## tetragonal YbFCl [P4/nmm], under 12 GPa pressure
SCAN results
threshold energy for strong absorption (10 per micrometer): 8.277 eV
589 nm reflectivity: 9.200 %
refractive index at 589 nm: 1.871
optical extinction coefficient at a wavelength of 589 nm: 0.000
refractive index at 193 nm: 2.135
optical extinction coefficient at a wavelength of 193 nm: 0.003

## trigonal HfSn2PtS8 [P3m1]
B1WC results
threshold energy for strong absorption (10 per micrometer): 2.563 eV
589 nm reflectivity: 27.95 %
refractive index at 589 nm: 3.243
optical extinction coefficient at a wavelength of 589 nm: 0.000
refractive index at 193 nm: 2.817
optical extinction coefficient at a wavelength of 193 nm: 1.754

## chalcopyrite copper gallium diselenide [I-42d], biaxially strained by +0.8% in the (110) plane
r2SCAN results
threshold energy for strong absorption (10 per micrometer): 1.808 eV
589 nm reflectivity: 34.76 %
refractive index at 589 nm: 3.458
optical extinction coefficient at a wavelength of 589 nm: 1.152
refractive index at 193 nm: 2.055
optical extinction coefficient at a wavelength of 193 nm: 1.873
measured: unstrained CuGaSe2 (chalcopyrite, I-42d): refractive index = 2.72

## rhombohedral La2PbI2 [R-3m], biaxially strained by -0.5% in the (001) plane
GW (G₀W₀@r2SCAN) results
threshold energy for strong absorption (10 per micrometer): 0.906 eV
589 nm reflectivity: 24.76 %
refractive index at 589 nm: 2.480
optical extinction coefficient at a wavelength of 589 nm: 1.037
refractive index at 193 nm: 1.627
optical extinction coefficient at a wavelength of 193 nm: 1.770

## orthorhombic CsMg3ZnPAs2 [Pmm2], biaxially strained by -1.5% in the (010) plane
HSE06 results
threshold energy for strong absorption (10 per micrometer): 2.987 eV
589 nm reflectivity: 25.56 %
refractive index at 589 nm: 3.042
optical extinction coefficient at a wavelength of 589 nm: 0.090
refractive index at 193 nm: 1.348
optical extinction coefficient at a wavelength of 193 nm: 2.240

## tetragonal Sr2Y2O5 [P4/mmm]
MS2 results
threshold energy for strong absorption (10 per micrometer): 4.442 eV
589 nm reflectivity: 11.88 %
refractive index at 589 nm: 2.052
optical extinction coefficient at a wavelength of 589 nm: 0.000
refractive index at 193 nm: 2.077
optical extinction coefficient at a wavelength of 193 nm: 1.145

## tetragonal CsKCa2As2 [P4mm]
r2SCAN results
threshold energy for strong absorption (10 per micrometer): 2.532 eV
589 nm reflectivity: 24.65 %
refractive index at 589 nm: 2.969
optical extinction coefficient at a wavelength of 589 nm: 0.083
refractive index at 193 nm: 1.008
optical extinction coefficient at a wavelength of 193 nm: 0.985

## perovskite yttrium scandate, uniaxial [001] strain of -1%
evGW0@r2SCAN results
threshold energy for strong absorption (10 per micrometer): 7.584 eV
589 nm reflectivity: 10.22 %
refractive index at 589 nm: 1.940
optical extinction coefficient at a wavelength of 589 nm: 0.000
refractive index at 193 nm: 2.288
optical extinction coefficient at a wavelength of 193 nm: 0.000

## Sr2FeAsO6 [I4/m], spins alternating (101) planes
evGW@r2SCAN results
threshold energy for strong absorption (10 per micrometer): 5.497 eV
589 nm reflectivity: 12.81 %
refractive index at 589 nm: 2.115
optical extinction coefficient at a wavelength of 589 nm: 0.000
refractive index at 193 nm: 2.658
optical extinction coefficient at a wavelength of 193 nm: 1.407

## tetragonal Sc4In3N7 [I4/mmm], under 12 GPa pressure
mBEEF results
threshold energy for strong absorption (10 per micrometer): 3.183 eV
589 nm reflectivity: 26.65 %
refractive index at 589 nm: 3.121
optical extinction coefficient at a wavelength of 589 nm: 0.188
refractive index at 193 nm: 2.368
optical extinction coefficient at a wavelength of 193 nm: 1.689

## orthorhombic Al2S3 (aluminium sulfide) [Pna2_1]
TASK results
threshold energy for strong absorption (10 per micrometer): 4.712 eV
589 nm reflectivity: 16.24 %
refractive index at 589 nm: 2.350
optical extinction coefficient at a wavelength of 589 nm: 0.000
refractive index at 193 nm: 3.261
optical extinction coefficient at a wavelength of 193 nm: 0.968

## MgHg2Zn3Se6 [Pmm2]
GW (G₀W₀@r2SCAN) results
threshold energy for strong absorption (10 per micrometer): 2.782 eV
589 nm reflectivity: 23.57 %
refractive index at 589 nm: 2.838
optical extinction coefficient at a wavelength of 589 nm: 0.348
refractive index at 193 nm: 2.509
optical extinction coefficient at a wavelength of 193 nm: 1.859

## rhombohedral NaAlS2 [R3m]
HSE06 results
threshold energy for strong absorption (10 per micrometer): 4.564 eV
589 nm reflectivity: 14.71 %
refractive index at 589 nm: 2.244
optical extinction coefficient at a wavelength of 589 nm: 0.000
refractive index at 193 nm: 2.877
optical extinction coefficient at a wavelength of 193 nm: 1.407

## Ti2PtNiSi2 [R3m], +1.2% uniaxial strain along [11-20]
r2SCAN results
threshold energy for strong absorption (10 per micrometer): 1.588 eV
589 nm reflectivity: 54.88 %
refractive index at 589 nm: 5.775
optical extinction coefficient at a wavelength of 589 nm: 2.302
refractive index at 193 nm: 2.006
optical extinction coefficient at a wavelength of 193 nm: 2.411

## trigonal NaLi2AcP2 [P-3m1], uniaxial [0001] strain of +1.6%
SCAN results
threshold energy for strong absorption (10 per micrometer): 1.802 eV
589 nm reflectivity: 32.31 %
refractive index at 589 nm: 3.458
optical extinction coefficient at a wavelength of 589 nm: 0.750
refractive index at 193 nm: 1.329
optical extinction coefficient at a wavelength of 193 nm: 2.442

## rhombohedral CaReF6 [R-3], uniaxial [0001] strain of -0.8%
PBEsol results
remark: doubtful: the cell may not be fully relaxed
threshold energy for strong absorption (10 per micrometer): 5.678 eV
589 nm reflectivity: 4.106 %
refractive index at 589 nm: 1.508
refractive index at 193 nm: 1.557
optical extinction coefficient at a wavelength of 193 nm: 0.918

## monoclinic K2TiBr4I2 [C2/m]
r2SCAN results
threshold energy for strong absorption (10 per micrometer): 1.699 eV
589 nm reflectivity: 16.22 %
refractive index at 589 nm: 1.949
optical extinction coefficient at a wavelength of 589 nm: 0.780
refractive index at 193 nm: 1.756
optical extinction coefficient at a wavelength of 193 nm: 0.227

## tetragonal CaWSe4 [I4_1/a]
PBEsol results
threshold energy for strong absorption (10 per micrometer): 1.331 eV
589 nm reflectivity: 35.19 %
refractive index at 589 nm: 3.257
optical extinction coefficient at a wavelength of 589 nm: 1.407
refractive index at 193 nm: 1.641
optical extinction coefficient at a wavelength of 193 nm: 1.380

## Sr2SH2 [I4/mmm]
HSE06 results
threshold energy for strong absorption (10 per micrometer): 4.492 eV
589 nm reflectivity: 12.61 %
refractive index at 589 nm: 2.101
optical extinction coefficient at a wavelength of 589 nm: 0.000
refractive index at 193 nm: 2.811
optical extinction coefficient at a wavelength of 193 nm: 1.284

## Cs4Cu2PBi [Amm2]
HSE06 results
threshold energy for strong absorption (10 per micrometer): 2.264 eV
589 nm reflectivity: 27.86 %
refractive index at 589 nm: 3.226
optical extinction coefficient at a wavelength of 589 nm: 0.168
refractive index at 193 nm: 1.069
optical extinction coefficient at a wavelength of 193 nm: 1.155

## MnBeZn2S4 [I-42m]
HSE06 results
threshold energy for strong absorption (10 per micrometer): 4.896 eV
589 nm reflectivity: 15.68 %
refractive index at 589 nm: 2.311
optical extinction coefficient at a wavelength of 589 nm: 0.000
refractive index at 193 nm: 2.971
optical extinction coefficient at a wavelength of 193 nm: 1.164

## monoclinic SiSSe [P2_1/c], uniaxially strained by +2% along [001], zero transverse strain
LC-ωPBE results
threshold energy for strong absorption (10 per micrometer): 9.152 eV
589 nm reflectivity: 8.993 %
refractive index at 589 nm: 1.857
optical extinction coefficient at a wavelength of 589 nm: 0.000
refractive index at 193 nm: 2.054
optical extinction coefficient at a wavelength of 193 nm: 0.000

## trigonal SiC (silicon carbide) [P3m1], uniaxial [1-100] strain of -2%
B1WC results
threshold energy for strong absorption (10 per micrometer): 5.630 eV
589 nm reflectivity: 18.98 %
refractive index at 589 nm: 2.544
optical extinction coefficient at a wavelength of 589 nm: 0.000
refractive index at 193 nm: 3.725
optical extinction coefficient at a wavelength of 193 nm: 0.631
measured: unstrained SiC (4H, P63mc): refractive index = 2.698 (at 498 nm)

## monoclinic SrSbO3 [C2/m]
HSE06 results
threshold energy for strong absorption (10 per micrometer): 2.784 eV
589 nm reflectivity: 18.27 %
refractive index at 589 nm: 2.493
optical extinction coefficient at a wavelength of 589 nm: 0.000
refractive index at 193 nm: 1.953
optical extinction coefficient at a wavelength of 193 nm: 0.617

## rhombohedral Ga3Al2P4Sb [R3m]
HSE06 results
threshold energy for strong absorption (10 per micrometer): 2.967 eV
589 nm reflectivity: 28.70 %
refractive index at 589 nm: 3.307
optical extinction coefficient at a wavelength of 589 nm: 0.021
refractive index at 193 nm: 1.780
optical extinction coefficient at a wavelength of 193 nm: 2.939

## orthorhombic Cu2ZnGeS4 (copper zinc germanium sulfide) [Ama2], biaxially strained by -2% in the (001) plane
HSE06 results
remark: doubtful: the cell may not be fully relaxed
threshold energy for strong absorption (10 per micrometer): 2.924 eV
589 nm reflectivity: 21.51 %
refractive index at 589 nm: 2.725
optical extinction coefficient at a wavelength of 589 nm: 0.100
refractive index at 193 nm: 2.574
optical extinction coefficient at a wavelength of 193 nm: 1.281
measured: unstrained Cu2ZnGeS4 (I-4): refractive index = 2.65 (at 886 nm, variable-angle spectroscopic ellipsometry)

## cubic Tl2RbAsF6 [Fm-3m], fixed Cs2RbAsF6 cell
HSE06 results
threshold energy for strong absorption (10 per micrometer): 6.534 eV
589 nm reflectivity: 6.060 %
refractive index at 589 nm: 1.653
optical extinction coefficient at a wavelength of 589 nm: 0.000
refractive index at 193 nm: 2.275
optical extinction coefficient at a wavelength of 193 nm: 0.077

## monoclinic BaCa3Zn2N2As2 [Pm]
r2SCAN results
threshold energy for strong absorption (10 per micrometer): 2.195 eV
589 nm reflectivity: 32.45 %
refractive index at 589 nm: 3.619
optical extinction coefficient at a wavelength of 589 nm: 0.311
refractive index at 193 nm: 1.651
optical extinction coefficient at a wavelength of 193 nm: 1.799

## In2PbZrO6 [R3], on the lattice of Sc2PbZrO6
r2SCAN0 results
threshold energy for strong absorption (10 per micrometer): 5.240 eV
589 nm reflectivity: 12.35 %
refractive index at 589 nm: 2.084
optical extinction coefficient at a wavelength of 589 nm: 0.000
refractive index at 193 nm: 2.521
optical extinction coefficient at a wavelength of 193 nm: 0.563

## trigonal KNaZnCdSbP [P3m1]
HSE06 results
threshold energy for strong absorption (10 per micrometer): 1.962 eV
589 nm reflectivity: 30.54 %
refractive index at 589 nm: 3.368
optical extinction coefficient at a wavelength of 589 nm: 0.561
refractive index at 193 nm: 1.283
optical extinction coefficient at a wavelength of 193 nm: 1.499

## orthorhombic Ga4PAsSb2 [Amm2], under 1.5 GPa pressure
PBEsol results
threshold energy for strong absorption (10 per micrometer): 1.527 eV
589 nm reflectivity: 41.26 %
refractive index at 589 nm: 4.267
optical extinction coefficient at a wavelength of 589 nm: 1.148
refractive index at 193 nm: 0.932
optical extinction coefficient at a wavelength of 193 nm: 2.526

## hexagonal MgZnSSe [P6_3mc]
Hartree-Fock results
threshold energy for strong absorption (10 per micrometer): 9.680 eV
589 nm reflectivity: 7.521 %
refractive index at 589 nm: 1.756
optical extinction coefficient at a wavelength of 589 nm: 0.000
refractive index at 193 nm: 1.898
optical extinction coefficient at a wavelength of 193 nm: 0.000